crystal; space group; system; theory; remark; result; measured
Ga₄AsPSb₂; C2/m; 1 + 1 superlattice; LDA; -; calculated band gap 0.00 eV; -
HfZrNi2Au2Al2; P3m1; 3 + 3 superlattice; PET-OMat-S (machine-learned potential); -; volume 16.6 Å³ per atom; -
Ga₂SbAs; P3m1; 2 + 2 superlattice; PBEsol; -; volume 25.6 Å³ per atom; -
W2IrPt; P2/m; 2 + 2 superlattice; SevenNet-0 (machine-learned potential); -; formation energy -0.38 eV per atom; -
CuLuSi; P6₃/mmc; -; SevenNet-0 (machine-learned potential); -; volume 17.6 Å³ per atom; volume 17.33 Å³/atom (diffraction)
AlW₂Nb; P4/mmm; -; r2SCAN; -; formation energy 0.07 eV per atom; -
Pd₂Cu₂Ni₃Mo; Pmm2; 1 + 1 superlattice; HISS; -; calculated band gap 0.00 eV; -
TiZrHf₂N₂; Pm; 1 + 1 superlattice; HSE06; -; calculated band gap 0.00 eV; -
AgCuPd₃Sb; Pmma; 2 + 2 superlattice; vdW-DF2; -; density of states within about 0.4 eV of the Fermi level 0.407 states/eV per atom; -
Sn₄SSeTe₂; R-3m; -; PET-MAD-S 1.6 (machine-learned potential); -; "elastic constant C44 35.94 GPa; highest zone-centre vibration of the computed cell 190.8 cm⁻¹; Poisson's ratio (Hill average) 0.269; longitudinal speed of sound in a polycrystal 3.550 km/s; transverse speed of sound in a polycrystal 1.997 km/s; elastic Debye temperature 214.9 K"; -
NiAs-type SnIr; -; -; r2SCAN; -; density of states within about 0.4 eV of the Fermi level 0.403 states/eV per atom; -
InSb2Se; -; sheet, two layers, parallel, Sb over Sb; mBEEF; -; density of states within about 0.2 eV of the Fermi level 0.360 states/eV per atom; -
cubic perovskite yttrium orthoaluminate; -; -; PBEsol; -; "hole mass (harmonic mean over directions) 0.727 m_e; shear modulus (Hill average) 148.2 GPa; Young's modulus (Hill average) 362.0 GPa; elastic constant C11 404.7 GPa; elastic constant C12 121.9 GPa; elastic constant C44 153.0 GPa"; -
MnNbCo4; F-43m; 1 + 1 superlattice; SCAN; -; "density of states within about 0.4 eV of the Fermi level 0.845 states/eV per atom; spin polarisation near the Fermi level -44.60 %; largest spin moment on one atom 3.662 μB"; -
Ni₂Au₂Co; I4mm; -; HSE06; -; net magnetic moment 0.75 μB per atom; -
Ga₂Gd; P6/mmm; -; r2SCAN+SOC; -; "density of states within about 0.4 eV of the Fermi level 0.397 states/eV per atom; largest spin moment on one atom 6.842 μB; largest orbital moment on one atom, in size 0.017 μB"; -
Co₂TeSeS₂; P2₁; 2 + 2 superlattice; r2SCAN; doubtful: the cells may be in different spin or electronic states, so their differences needn't come from the stated change; formation energy -0.25 eV per atom; -
HgHf₂N; P6₃/mmc; -; r2SCAN+SOC; -; calculated band gap 0.00 eV; -
NbTaS₄; P-6m2; 1 + 1 superlattice; LDA; -; density of states within about 0.4 eV of the Fermi level 0.685 states/eV per atom; -
VSe2; P-3m1; -; rev-vdW-DF2; "not the ground state; doubtful"; "lattice constant a 3.321 Å; lattice constant c 6.159 Å; density 5.896 g/cm³; mean distance to the nearest neighbour 2.481 Å; mean distance from Se to its 3 nearest neighbours 2.481 Å"; a = 3.35, c = 6.1 Å (1T)
ZrTiSi2O8; Pmma; 2 + 2 superlattice; PBEsol; -; hole mass (harmonic mean over directions) 2.169 m_e; -
PtCsFrH₂; I4mm; 3 + 3 superlattice; r2SCAN; -; formation energy -0.37 eV per atom; -
Ti4CoCuAl4; P4mm; 2 + 2 superlattice; HSE06; -; density of states within about 0.4 eV of the Fermi level 0.442 states/eV per atom; -
Al₄RuOs; Pmc2₁; 1 + 1 superlattice; HSE12; -; density of states within about 0.4 eV of the Fermi level 0.254 states/eV per atom; -